DFT results

[r²SCAN] Cu2ZnSiS4 (space group Pmn21): unit cell dimension a = 7.312 Å, b-axis lattice constant = 6.410 Å, unit-cell edge length c = 6.115 Å, calculated density = 4.042 g/cm^3, average nearest-neighbor distance ⟨dNN⟩ = 2.199 Å, shortest Cu–neighbor distance in the first coordination shell = 2.273 Å; vs observed: a = 7.437, b = 6.4, c = 6.139 Å (single crystal, 296 K, single-crystal X-ray diffraction, on the paper's own axes), density = 3.94 g/cm³ (orthorhombic)
[Stillinger-Weber (force field)] Zn5HgS4Te2 (space group R3, no. 146), +1.5% [11-20]/[0001] shear strain (remark: without LO-TO splitting): maximum zone-center phonon frequency (no LO-TO splitting) = 432 1/cm
[HSE06+BSE] titanite-type CaSi2O5 (space group C2/c, no. 15): RI at 589 nm (incl. excitons) = 1.823
[r2SCAN+D3(BJ)] TeBr3 (space group Cm, no. 8), under 1.5 GPa: calculated minimum direct band gap = 2.357 eV
[HSE] GeSb2Se2Te2 (space group R-3m): electronic density of states near the Fermi level (within about 0.2 eV) = 0.044 states/eV per atom, Hill shear modulus = 34.48 GPa, Hill-averaged Young's modulus = 83.92 GPa, single-crystal elastic constant C11 = 99.68 GPa, single-crystal elastic constant C12 = 20.51 GPa, single-crystal elastic constant C13 = 35.14 GPa
[PBEsol+U] LiSc2O3H (space group Immm): direction-averaged hole mass mh (harmonic mean) = 0.682 m₀
[DFT-LDA] CuMgBa (space group P4/nmm, no. 129): electronic density of states near the Fermi level (within about 0.2 eV) = 0.769 states/eV per atom
[PBEsol+D3] Ca4AsSbO (space group I4mm, no. 107): Debye temperature (elastic) = 367.6 K
[GGA-PBEsol] Sc3AlO (space group Pmmm): lowest optical phonon frequency at Γ (imaginary shown as negative) = 160.7 1/cm, electron-phonon coupling constant λ = 0.277, electron mean free path at 300 K = 6.239 nm
[rigid-ion Morse (force field)] rutile SnO2 (space group P42/mnm), -2% biaxial strain in the (110) plane: energy relative to the unstrained structure = 16.33 meV per atom, mean in-plane stress (negative in compression) = -11.40 GPa
[r2SCAN+D3(BJ)-ATM] PtSrSeO6 (space group P312, no. 149): lowest optical phonon frequency at Γ (imaginary shown as negative) = 127.8 1/cm, average ε∞ = 4.305, mean long-wavelength refractive index = 2.075, optical birefringence (extraordinary minus ordinary) = -0.452
[HSE] ZnPtY2 (space group P4/mmm, no. 123): B0 = 80 GPa
[AM05] PbHf2GeO8 (space group Cmm2, no. 35): calculated bandgap = 1.3 eV
[HSE] TaWIr6 (space group P-6m2): electronic density of states near the Fermi level (within about 0.2 eV) = 0.341 states/eV per atom
[MACE-MPA-0 (machine-learned potential)] RuPd2Al3 (space group P4/mmm): average volume per atom = 14 Å3/atom
[MACE-MPA-0 (machine-learned potential)] wolframite WNiO4, -0.75% biaxial strain parallel to (010) (remark: not the ground state; without LO-TO splitting): maximum zone-center phonon frequency (no LO-TO splitting) = 844 1/cm; vs observed: unstrained WNiO4 (P2/c): highest zone-centre phonon = 887 cm⁻¹ (powder, Raman scattering)
[GGA-PBEsol] AgRb5O2Te (space group P4/mmm, no. 123): average volume per atom = 33 Å3/atom
[HSE] orthorhombic Cu3Ge, +0.75% biaxial strain parallel to (001): electronic density of states near the Fermi level (within about 0.2 eV) = 0.199 states/eV per atom, energy relative to the unstrained structure = 0.838 meV per atom, mean in-plane stress (negative in compression) = 1.350 GPa
[r²SCAN] GaInSc2N4 (space group Pm, no. 6): average volume per atom = 14 Å3/atom
[OFR2] Zr3SrBa2O9 (space group P3m1, no. 156) (remark: doubtful): direction-averaged hole mass mh (harmonic mean) = 1.256 m₀
[MACE-MPA-0 (machine-learned potential)] K2H2Se (space group C2/c, no. 15): lowest optical phonon frequency at Γ (imaginary shown as negative) = -146.5 1/cm
[HSE06+D3] ZnPSe2S (space group P-1, no. 2): calculated density = 4.280 g/cm^3, average nearest-neighbor distance ⟨dNN⟩ = 2.196 Å, unit cell dimension a = 6.107 Å, b-axis lattice constant = 6.190 Å, unit-cell edge length c = 7.595 Å, average S nearest-neighbor distance = 2.015 Å
[PET-OMat-S (machine-learned potential)] Be3HgSe3Te (space group P3m1, no. 156): average volume per atom = 22 Å3/atom
[r²SCAN] AgRbAsCl6 (space group C2, no. 5) (remark: doubtful: two programs disagree under PBEsol): unit-cell edge length c = 6.986 Å, average nearest-neighbor distance at the 6-coordinate Rb site = 3.306 Å